Computed values

| crystal | symmetry | case | functional | result | experiment |
|---|---|---|---|---|---|
| MnKCsH6 | #216 | - | DFT (PBEsol) | lattice parameter a 8.519 Å | - |
| AlScO3 | #161 | - | DFT (PBEsol) | lattice parameter a 5.067 Å; unit-cell edge length c 13.17 Å | - |
| CdLi | #166 | indium on the cadmium site, 25% In | DFT (PBEsol) | lattice parameter a 3.055 Å; unit-cell edge length c 14.28 Å; average distance from the impurity site to the 12 nearest atoms 3.009 Å; volumetric strain based on volume per atom 3.022 % | - |
| Cd2MgS3 | #31 | antimony on the sulfur site (next to 4 Cd), 8.33% Sb | r2SCAN meta-GGA | lattice parameter a 4.064 Å; lattice parameter b 12.53 Å; unit-cell edge length c 5.913 Å; average distance from the impurity site to the 4 nearest atoms 2.750 Å; volumetric strain based on volume per atom 2.606 % | - |
| NiS | #164 | chlorine on the sulfur site, 1 in 18 | DFT (PBE) | lattice parameter a 3.458 Å; unit-cell edge length c 5.213 Å; average distance from the impurity site to the 6 nearest atoms 2.556 Å; volumetric strain based on volume per atom 0.894 % | - |
| MgCd2Zn5O8 | P3m1 | - | DFT (PBEsol) | lattice parameter a 3.301 Å; unit-cell edge length c 21.65 Å | - |
| GaIn4P3Sb2 | #160 | - | DFT (PBEsol) | lattice parameter a 4.271 Å; unit-cell edge length c 52.88 Å; density 5.162 g/cc; avg. NN distance rNN 2.576 Å; minimum distance between any two atoms 2.533 Å | - |
| ordered Hf0.25Zr0.75N | #47 | carbon on the nitrogen site (site 3 of 3), 1 in 16 | DFT (PBE) | lattice parameter a 3.242 Å; lattice parameter b 4.586 Å; unit-cell edge length c 6.501 Å; average distance from the impurity site to the 6 nearest atoms 2.277 Å; volumetric strain based on volume per atom 0.482 % | - |
| Mg2Sr2Li2O5 | #164 | - | DFT (PBE) | lattice parameter a 3.343 Å; unit-cell edge length c 13.70 Å | - |
| ordered Sn0.1Si0.4Ge0.5 | #44 | - | DFT (PBEsol) | lattice parameter a 4.002 Å; lattice parameter b 4.014 Å; unit-cell edge length c 28.31 Å | - |
| PdPtGeSi | #26 | - | DFT (PBEsol) | lattice parameter a 3.582 Å; lattice parameter b 6.089 Å; unit-cell edge length c 5.633 Å; density 10.87 g/cc; avg. NN distance rNN 2.458 Å; minimum distance between any two atoms 2.431 Å | - |
| MoSTe | #8 | scandium on the molybdenum site (site 1 of 3), 1 in 9 | PBE+D3(BJ) | lattice parameter a 13.48 Å; lattice parameter b 3.306 Å; unit-cell edge length c 9.958 Å; average distance from the impurity site to the 6 nearest atoms 2.756 Å; volumetric strain based on volume per atom 1.206 % | - |
| MoHf3N2 | #5 | - | r2SCAN meta-GGA | lattice parameter a 6.221 Å; lattice parameter b 9.113 Å; unit-cell edge length c 4.263 Å; density 12.44 g/cc; avg. NN distance rNN 2.138 Å; average nearest-neighbor distance around Hf (CN = 3) 2.201 Å | - |
| TiZr2N3 | #164 | - | DFT (PBEsol) | lattice parameter a 3.146 Å; unit-cell edge length c 7.677 Å | - |
| MnP-type PdGe | - | - | DFT (PBEsol) | lattice parameter a 5.775 Å; lattice parameter b 3.520 Å; unit-cell edge length c 6.232 Å; density 9.387 g/cc; avg. NN distance rNN 2.489 Å; minimum distance between any two atoms 2.489 Å | a = 5.8, b = 3.5 Å (powder, X-ray diffraction, on the paper's own axes) |
| BaSnO2 | P4mm | - | DFT (PBEsol) | lattice parameter a 4.269 Å; unit-cell edge length c 3.969 Å | - |
| Au | Im-3m | Mn substituting for Au, 1 in 32 | DFT (PBEsol) | lattice parameter a 3.231 Å; average distance from the impurity site to the 8 nearest atoms 2.725 Å; volumetric strain based on volume per atom -0.997 % | - |
| TaKO3 | #221 | - | r2SCAN meta-GGA | lattice parameter a 3.996 Å | a = 3.989 Å (cubic perovskite) |
| Ga5AlP2As4 | Pm | - | DFT (PBEsol) | lattice parameter a 6.847 Å; lattice parameter b 3.954 Å; unit-cell edge length c 9.678 Å; conventional-cell β 90.01 ° | - |
| Cd4SSe2Te | #6 | - | DFT (PBEsol) | lattice parameter a 7.058 Å; lattice parameter b 4.324 Å; unit-cell edge length c 7.497 Å | - |
| phenacite-type Ge3N4 | - | - | DFT (PBE) | lattice parameter a 8.157 Å; unit-cell edge length c 3.124 Å | a = 8.028, c = 3.077 Å (β) |
| MnSrSbF | #129 | iron on the manganese site, 1 in 8 | DFT (PBEsol) | lattice parameter a 4.195 Å; unit-cell edge length c 9.361 Å; average distance from the impurity site to the 8 nearest atoms 2.790 Å; volumetric strain based on volume per atom -0.795 % | - |
| NbS2 | #194 | - | PBE+D3(BJ) | lattice parameter a 3.299 Å; unit-cell edge length c 11.52 Å; density 4.803 g/cc; avg. NN distance rNN 2.464 Å; mean spacing of neighbouring layers 5.760 Å | a = 3.31, c = 11.89 Å (2H), density 4.41 g/cm³ (hexagonal) |
| Sc4YN5 | #166 | - | DFT (PBEsol) | lattice parameter a 3.219 Å; unit-cell edge length c 39.42 Å | - |
| ordered CdS0.75Se0.25 | #38 | - | DFT (PBE) | lattice parameter a 4.241 Å; lattice parameter b 8.489 Å; unit-cell edge length c 12.00 Å | - |
| AlGa3N2P2 | #156 | - | DFT (PBEsol) | lattice parameter a 3.478 Å; unit-cell edge length c 11.66 Å | - |
| B2 FeCo | #221 | gallium on the iron site, 1 in 16 | DFT (PBEsol) | lattice parameter a 2.804 Å; average distance from the impurity site to the 8 nearest atoms 2.457 Å; volumetric strain based on volume per atom 0.296 % | - |
| VSeO4 | P21/c | Cl substituting for O (next to 1 Se and 1 V), 6.25% Cl | DFT (PBEsol) | lattice parameter a 3.690 Å; lattice parameter b 10.03 Å; unit-cell edge length c 8.295 Å; average distance from the impurity site to the 2 nearest atoms 2.396 Å; volumetric strain based on volume per atom 0.506 % | - |
| ordered Ta0.5Nb0.5P2 | #8 | tin on the niobium site, 1 in 6 | r2SCAN meta-GGA | lattice parameter a 8.882 Å; lattice parameter b 3.334 Å; unit-cell edge length c 7.559 Å; average distance from the impurity site to the 11 nearest atoms 2.914 Å; volumetric strain based on volume per atom 1.579 % | - |
| tetragonal WSi2 | I4/mmm | Ga substituting for Si, 1 in 18 | DFT (PBE) | lattice parameter a 3.230 Å; unit-cell edge length c 7.908 Å; average distance from the impurity site to the 10 nearest atoms 2.660 Å; volumetric strain based on volume per atom 0.695 % | - |
| GaS | #166 | under +2.4% of biaxial strain in the (0001) plane | PBE+D3(BJ) | lattice parameter a 3.703 Å; unit-cell edge length c 22.71 Å | unstrained GaS (3-layer polytype, R-3m): a = 3.605, c = 23.45 Å (powder X-ray diffraction) |
| SnIn | #67 | - | DFT (PBE) | lattice parameter a 4.569 Å; lattice parameter b 4.634 Å; unit-cell edge length c 10.56 Å; density 6.936 g/cc; avg. NN distance rNN 3.254 Å; minimum distance between any two atoms 3.254 Å | - |